Calculations on Li$_2$SnO$_3$ [Cmmm, no. 65] with r²SCAN+D3(BJ)-ATM yield an average electronic part of the relative permittivity of 3.384 and a mean long-wavelength refractive index of 1.840. Calculations on Mg$_5$GaSn [P4/mmm, no. 123] with HSE06 yield a calculated energy gap of 0.00 eV. With PBEsol, we obtain for In2GaTe2Se [P-3m1] (+3% biaxial strain in the (11-20) plane) (remark: doubtful) a mean density of states in a window of roughly ±0.2 eV centred on E$_F$ of 0.430 states/eV per atom. With r2SCAN, we obtain for Ta$_2$PtCu$_3$ [R-3m, no. 166] a mean density of states in a window of roughly ±0.2 eV centred on E$_F$ of 0.968 states/eV per atom. Calculations on chalcopyrite ZnGeAs$_2$ [I-42d, no. 122] with PBEsol yield a lowest q = 0 optical phonon frequency ν$_{opt}$ (minus sign if imaginary) of 66.37 cm-1, a directionally averaged lattice thermal conductivity κ$_L$ at 300 K of 17.43 W/(m K), an in-plane (⊥ c) lattice thermal conductivity at 300 K of 16.95 W/(m K), a κ$_{ph}$ ∥ c at 300 K of 18.41 W/(m K) and a direction-averaged lattice contribution to the thermal conductivity at 300 K with every element isotopically pure of 17.90 W/(m K). As measured, ZnGeAs2 (I-42d) has a thermal conductivity of 11 W/(m K) (300 K) and a thermal conductivity of 0.114 W/(cm K) (chalcopyrite). Calculations on PdPbF6 [R-3] (-1% biaxial strain in the (0001) plane) with SG4 yield an average electronic part of the relative permittivity of 3.817 and a mean long-wavelength refractive index of 1.954. With SevenNet-l3i5 (machine-learned potential), we obtain for ordered Cd$_{0.25}$Mg$_{0.75}$Se$_{0.75}$Te$_{0.25}$ [R3m, no. 160] a ΔH$_f$ of -1.00 eV atom⁻¹. Calculations on Pb$_2$Sn$_2$HgTe$_5$ [Cm, no. 8] with PBEsol yield a ΔH$_f$ of -0.27 eV atom⁻¹. With HSE06, we obtain for CaMgBi [I4/mmm, no. 139] a V/N of 28.3 Å3/atom. With HISS, we obtain for RbKLiBi [P21/m] an average electron effective mass of 0.15 m_0. Calculations on Rb$_2$BeO$_2$ [I4/mmm, no. 139] with PBEsol+D3(BJ) yield a calculated lowest direct band-gap energy E$_{dir}$ of 2.693 eV. With optB88-vdW, we obtain for C54 TiGe$_2$ [Fddd, no. 70] (remark: without LO-TO splitting) a highest Γ-point phonon frequency of 280 cm-1. With PBEsol, we obtain for Ga$_4$Al$_2$AsSb$_5$ [P3m1, no. 156] a calculated energy gap of 0.00 eV. With HSE06, we obtain for NiAu$_4$Li [P4/mmm, no. 123] a mean density of states in a window of roughly ±0.2 eV centred on E$_F$ of 0.308 states/eV per atom. Calculations on VSnS2Se2 [P-3m1] (+2% biaxial strain in the (0001) plane, other dimensions held) with HSE06+D3(BJ) yield a largest atomic spin magnetic moment of 1.319 μB, a strain energy per atom of 8.265 meV per atom and a mean in-plane stress σ$_∥$ (positive = tensile) of 3.066 GPa. Calculations on zinc-blende BAs (+0.8% uniaxial deformation along [110]) with mBEEF yield a calculated energy gap of 1.52 eV. Measurements on unstrained BAs (cubic, F-43m) find a band gap of 1.81 eV. Calculations on Sr$_4$PbS$_5$ [I4/m, no. 87] with rev-vdW-DF2 yield a hole conductivity effective mass (directional harmonic mean) of 0.427 m_0. Calculations on ZnIr$_2$Ga [Fm-3m, no. 225] with N12 (remark: without LO-TO splitting) yield a highest Γ-point phonon frequency of 228 cm-1. With PBEsol, we obtain for KNaMg2As2 [P4mm] (remark: doubtful) a total (electronic + ionic) dielectric constant of 15.6. With PBEsol, we obtain for Tl$_3$OI [Pm-3m, no. 221] a calculated energy gap of 0.00 eV. With HSE06, we obtain for MoPAs [Cmc2$_1$, no. 36] a Debye temperature from elastic constants of 567.5 K. Calculations on Cd$_3$Sc$_3$As$_3$SeS$_2$ [Cm, no. 8] with PBEsol (remark: doubtful: it relaxed to a cell whose proportions differ from the given one's by over 8%) yield a V/N of 26.7 Å3/atom. Calculations on ordered YRh$_2$Al$_{0.5}$Ga$_{1.5}$ [Amm2, no. 38] with vdW-DF3-opt2 yield a V/N of 17.6 Å3/atom. With LDA, we obtain for Ti$_2$CrH$_2$ [I4/mmm, no. 139] a ΔH$_f$ of -0.36 eV atom⁻¹. With r²SCAN+SOC, we obtain for Rb$_4$AuICl$_2$ [P2/m, no. 10] a V/N of 41.1 Å3/atom. With r2SCAN, we obtain for BaAlGaPo$_4$ [I222, no. 23] a calculated lowest direct band-gap energy E$_{dir}$ of 1.118 eV. Calculations on SrAu$_3$Ag$_2$ [P6/mmm, no. 191] with OFR2 yield a ΔH$_f$ of -0.36 eV atom⁻¹. Calculations on Ag$_3$AlGa$_2$S$_6$ [P31m, no. 157] with r²SCAN+D3(BJ) (remark: doubtful: it includes the strain energy of another functional's geometry) yield a ΔH$_f$ of -0.68 eV atom⁻¹. Calculations on Dy$_2$O$_2$Se [P-3m1, no. 164] with MACE-MPA-0 (machine-learned potential) yield a V/N of 17.5 Å3/atom. With HSE06, we obtain for SmBi$_2$O$_4$Cl [P4/mmm, no. 123] a calculated energy gap of 0.00 eV. Calculations on Cd$_3$Se$_2$Te [P3m1, no. 156] (+3% biaxial strain parallel to (0001), zero out-of-plane strain) with HSE06 yield a calculated lowest direct band-gap energy E$_{dir}$ of 0.950 eV, a strain energy per atom of 17.07 meV per atom and a mean in-plane stress σ$_∥$ (positive = tensile) of 2.751 GPa. With EAM (force field), we obtain for NiPd5 [P-62m] a lowest q = 0 optical phonon frequency ν$_{opt}$ (minus sign if imaginary) of 87.57 cm-1.